Computed values

Calculations on HfCo5NiGe6 (Cmm2) (at 15 GPa) with DFT (r2SCAN) yield a lattice constant a of 4.904 Å, a length of lattice vector b of 8.429 Å, a c of 7.570 Å, a calculated density of 10.27 g/cc, a mean nearest-neighbour distance of 2.381 Å and a d_min(Hf–first shell) of 2.574 Å.

With r2SCAN+D3(BJ), we obtain for SnTi2TaSe8 (P2/m, #10) (under 1 GPa pressure) a lattice constant a of 6.422 Å, a length of lattice vector b of 3.580 Å, a c of 11.92 Å, a calculated density of 6.224 g/cc, a mean nearest-neighbour distance of 2.577 Å and a d_min(Ta–first shell) of 2.567 Å.

With DFT (PBEsol), we obtain for VTiTa2C4 (P2/m, #10) a lattice constant a of 5.279 Å, a length of lattice vector b of 3.072 Å, a c of 5.320 Å, a calculated density of 10.39 g/cc, a mean nearest-neighbour distance of 2.149 Å and a lattice angle β of the conventional cell of 109.6 deg.

Calculations on ZnMn2Cs3F9 (P63/mmc, #194) with PBE+U yield a lattice constant a of 6.271 Å and a c of 15.21 Å.

Calculations on Hg2AsBr (R3m, #160) with PBE+D3(BJ) yield a lattice constant a of 4.503 Å, a c of 21.84 Å, a calculated density of 7.221 g/cc and a mean nearest-neighbour distance of 2.665 Å.

With DFT (PBEsol), we obtain for Al6NiCoRu4 (Cmmm, #65) ((001)-plane biaxial strain: +1%) a lattice constant a of 4.156 Å, a length of lattice vector b of 12.48 Å, a c of 5.932 Å, a calculated density of 7.381 g/cc, a mean nearest-neighbour distance of 2.528 Å and a d_min(Ni–first shell) of 2.556 Å.

Calculations on Fe2RhNi (P4/mmm) with DFT (PBE) yield a lattice constant a of 3.020 Å, a c of 11.01 Å, a calculated density of 9.040 g/cc, a mean nearest-neighbour distance of 2.523 Å, a d_min(Fe–first shell) of 2.470 Å and a maximum distance from Fe to its first-shell neighbors of 2.609 Å.

Calculations on ordered In0.5Ga0.5N (P4/mmm, #123) (under 10 GPa pressure) with DFT (PBEsol) yield a lattice constant a of 3.116 Å, a c of 4.401 Å, a calculated density of 8.258 g/cc, a mean nearest-neighbour distance of 2.200 Å, a d_min(N–first shell) of 2.200 Å and a maximum distance from N to its first-shell neighbors of 2.204 Å.

With rev-vdW-DF2, we obtain for ordered Mo0.75W0.25Te2 (Imm2, #44) a lattice constant a of 3.535 Å, a length of lattice vector b of 28.14 Å, a c of 6.123 Å, a calculated density of 8.139 g/cc and a mean nearest-neighbour distance of 2.732 Å.

With PBE+U, we obtain for InZn5Eu2 (Cmcm, #63) a lattice constant a of 4.572 Å, a length of lattice vector b of 16.95 Å and a c of 9.369 Å.

With DFT (PBE), we obtain for ordered Ba0.5Sr0.5Pt5 (P6/mmm, #191) a lattice constant a of 5.537 Å, a c of 8.767 Å, a calculated density of 15.52 g/cc, a mean nearest-neighbour distance of 2.789 Å, a d_min(Ba–first shell) of 3.197 Å and a maximum distance from Ba to its first-shell neighbors of 3.537 Å.

Calculations on ordered Ge0.9Si0.1 (R3m, #160) ((0001)-plane biaxial strain: +1.2%) with DFT (LDA) yield a lattice constant a of 4.008 Å, a c of 48.22 Å, a calculated density of 5.062 g/cc, a mean nearest-neighbour distance of 2.427 Å, a d_min(Ge–first shell) of 2.386 Å and a maximum distance from Ge to its first-shell neighbors of 2.448 Å.

Calculations on Ta2WCN2 (Amm2) (+0.8% biaxial strain in the (100) plane) with DFT (PBEsol) yield a lattice constant a of 2.847 Å, a length of lattice vector b of 8.853 Å, a c of 5.100 Å, a calculated density of 15.13 g/cc, a mean nearest-neighbour distance of 2.207 Å and a d_min(N–first shell) of 2.212 Å.

Calculations on ordered ZnS0.5Se0.5 (P3m1, #156) with DFT (r2SCAN) yield a lattice constant a of 3.907 Å, a c of 19.17 Å, a calculated density of 4.753 g/cc, a mean nearest-neighbour distance of 2.369 Å, a d_min(Se–first shell) of 2.420 Å and a maximum distance from Se to its first-shell neighbors of 2.459 Å.

With DFT (PBEsol), we obtain for beta-MnO2 (P42/mnm) (-0.5% biaxial strain in the (001) plane) a lattice constant a of 4.354 Å, a c of 2.842 Å, a calculated density of 5.359 g/cc, a mean nearest-neighbour distance of 1.866 Å, a d_min(Mn–first shell) of 1.866 Å and a maximum distance from Mn to its first-shell neighbors of 1.869 Å. Experimentally, unstrained MnO2 (polianite, P42/mnm) has a density of 4.9 g/cm³. Experimentally, unstrained MnO2 (pyrolusite, P42/mnm) has a = 4.395, c = 2.86 Å (synthetic, from nitrate, X-ray diffraction).

With DFT (PBE), we obtain for Ga3P2As (Imm2, #44) (uniaxial strain ∥ [001]: -2.4%) a lattice constant a of 3.978 Å, a length of lattice vector b of 11.93 Å, a c of 5.448 Å, a calculated density of 4.445 g/cc, a mean nearest-neighbour distance of 2.390 Å and a d_min(P–first shell) of 2.377 Å.

With DFT (r2SCAN), we obtain for ordered Si0.625Ge0.375 (P-43m, #215) (under 2 GPa pressure) a lattice constant a of 5.479 Å, a calculated density of 3.617 g/cc and a mean nearest-neighbour distance of 2.361 Å.

With DFT (PBEsol), we obtain for In2PAs (P-4m2) (-0.8% biaxial strain in the (110) plane) a lattice constant a of 4.228 Å, a c of 5.915 Å, a calculated density of 5.271 g/cc, a mean nearest-neighbour distance of 2.566 Å, a d_min(As–first shell) of 2.608 Å and a maximum distance from As to its first-shell neighbors of 2.608 Å.

Calculations on beta-BiI ((001)-plane biaxial strain: +3%) with PBE+D3(BJ) yield a lattice constant a of 15.00 Å, a length of lattice vector b of 4.502 Å, a c of 10.46 Å, a calculated density of 6.807 g/cc, a mean nearest-neighbour distance of 3.108 Å and a d_min(Bi–first shell) of 3.068 Å. Experiment gives BiI (beta, monoclinic base-centred, C2/m) a = 14.353, b = 4.423, c = 10.476 Å (single crystal, 296 K, single-crystal X-ray diffraction, on the paper's own axes).

With DFT (PBE), we obtain for TiSiO4 (Cmmm, #65) ((010)-plane biaxial strain: +1%) a lattice constant a of 6.357 Å, a length of lattice vector b of 6.349 Å, a c of 2.830 Å, a calculated density of 4.069 g/cc, a mean nearest-neighbour distance of 1.854 Å and a d_min(Ti–first shell) of 1.940 Å.

Calculations on NiAuSn8 (C222) (-2% biaxial strain in the (001) plane) with DFT (LDA) yield a lattice constant a of 6.210 Å, a length of lattice vector b of 11.11 Å, a c of 6.440 Å, a calculated density of 9.008 g/cc, a mean nearest-neighbour distance of 2.671 Å and a d_min(Ni–first shell) of 2.643 Å.

With DFT (PBE), we obtain for Sc2In2AlGaN6 (Pm) (+0.5% biaxial strain in the (010) plane) a lattice constant a of 5.565 Å, a length of lattice vector b of 3.170 Å, a c of 7.713 Å, a calculated density of 6.106 g/cc, a mean nearest-neighbour distance of 2.186 Å and a d_min(Sc–first shell) of 2.189 Å.

Calculations on ordered BiSbSe1.5Te1.5 (Cm, #8) with PBE+D3(BJ) yield a lattice constant a of 14.96 Å, a length of lattice vector b of 4.130 Å, a c of 9.641 Å, a calculated density of 7.153 g/cc, a mean nearest-neighbour distance of 2.804 Å and a lattice angle β of the conventional cell of 93.34 deg.

With DFT (PBE), we obtain for Cd6S3Se2Te (P31m, #157) (uniaxial strain ∥ [1-100]: +1.5%) a lattice constant a of 7.584 Å, a c of 7.068 Å, a calculated density of 5.037 g/cc, a mean nearest-neighbour distance of 2.617 Å, a d_min(Cd–first shell) of 2.573 Å and a maximum distance from Cd to its first-shell neighbors of 2.848 Å.

Calculations on In4PAs3 (P-43m) (+0.8% uniaxial strain along [111]) with DFT (r2SCAN) yield a lattice constant a of 6.066 Å, a calculated density of 5.320 g/cc, a mean nearest-neighbour distance of 2.604 Å, a d_min(P–first shell) of 2.582 Å, a maximum distance from P to its first-shell neighbors of 2.590 Å and an average lateral strain of -0.178 %.

Calculations on Bi2Se (P-3m1, #164) with DFT (r2SCAN) yield a lattice constant a of 4.237 Å, a c of 24.44 Å, a calculated density of 8.685 g/cc, a mean nearest-neighbour distance of 3.012 Å, a d_min(Se–first shell) of 2.948 Å and a maximum distance from Se to its first-shell neighbors of 3.342 Å.

Calculations on ZrCuSi2 (P4/nmm) (-2% biaxial strain in the (001) plane) with DFT (PBE) yield a lattice constant a of 3.636 Å, a c of 9.271 Å, a calculated density of 5.717 g/cc, a mean nearest-neighbour distance of 2.527 Å, a d_min(Zr–first shell) of 2.725 Å and a maximum distance from Zr to its first-shell neighbors of 3.075 Å.

Calculations on InGa4AlN6 (P3m1) (-1% uniaxial strain along [0001]) with DFT (PBEsol) yield a lattice constant a of 3.229 Å, a c of 15.68 Å, a calculated density of 5.922 g/cc, a mean nearest-neighbour distance of 1.937 Å, a d_min(Al–first shell) of 1.883 Å and a maximum distance from Al to its first-shell neighbors of 1.942 Å.

Calculations on LiOH (P4/nmm) (+2% biaxial strain in the (001) plane) with r2SCAN+D3(BJ) yield a lattice constant a of 3.545 Å, a calculated density of 1.598 g/cc, a mean nearest-neighbour distance of 1.292 Å, a d_min(Li–first shell) of 1.949 Å, a maximum distance from Li to its first-shell neighbors of 1.949 Å and an out-of-plane strain normal to (001) of -2.592 %. In experiments on unstrained LiOH (red PbO type, P4/nmm), a = 3.546, c = 4.334 Å. In experiments on unstrained LiOH (tetragonal, P4/nmm), the density is 1.45 g/cm³.

With r2SCAN+rVV10, we obtain for MgSnS2 (P4mm, #99) (under 2 GPa pressure) a lattice constant a of 4.840 Å, a c of 11.82 Å, a calculated density of 3.725 g/cc, a mean nearest-neighbour distance of 2.548 Å and a mean bond length between the Mg site and its 4 nearest neighbours of 2.448 Å.

Calculations on Bi5Sb3 (R3m, #160) (uniaxial strain ∥ [11-20]: -0.8%) with DFT (r2SCAN) yield a lattice constant a of 8.941 Å, a c of 12.16 Å, a calculated density of 8.385 g/cc, a mean nearest-neighbour distance of 3.001 Å, a d_min(Sb–first shell) of 2.991 Å and a maximum distance from Sb to its first-shell neighbors of 3.004 Å.

With DFT (r2SCAN), we obtain for thorutite (Ti2ThO6) (uniaxial strain ∥ [001]: +2%) a lattice constant a of 9.875 Å, a length of lattice vector b of 3.801 Å, a c of 7.190 Å, a calculated density of 6.000 g/cc, a mean nearest-neighbour distance of 1.941 Å and a d_min(Th–first shell) of 2.325 Å. In the lab, Ti2ThO6 (C2/m) shows a = 9.822, b = 3.824, c = 7.036 Å (on the paper's own axes) and a density of 6.13 g/cm³ (synthetic, calcined hydroxides, X-ray diffraction).